Calculated properties

formula; space group; method; volume [Å³/atom]; expt.
La4Ni2Pd5; P2/m; r²SCAN; 21.5; -
NiPt₅Se₁₂; C2/m; r2SCAN+rVV10; 21.4; -
C₁₁H₁₁F₃O₄; C2; r2SCAN+rVV10; 8.6; -
La₂MgIr₄Sb₃; P-4m2; r²SCAN; 21.2; -
C₈H₁₆Cl₂CuHg₂N₈; P-1; r2SCAN+rVV10; 11.6; volume = 12.41 Å³/atom (293 K, diffraction)
CsNaAgH₃; P2₁/m; r²SCAN; 20.7; -
Na₂Ni₃Cl₈; R-3m; r2SCAN+U; 21.8; -
Sr₄CaB₃N₆; Im-3m; r²SCAN; 15.7; -
Rb2PdI4; P4/mmm; r2SCAN+rVV10; 44.0; -
Mg₃Pt₄In; I4/mmm; r²SCAN; 16.0; -
Sc₂Cu₅Zn₁₂; R-3m; r²SCAN; 14.2; -
Li₂ScNpO₆; R3; r²SCAN; 11.3; -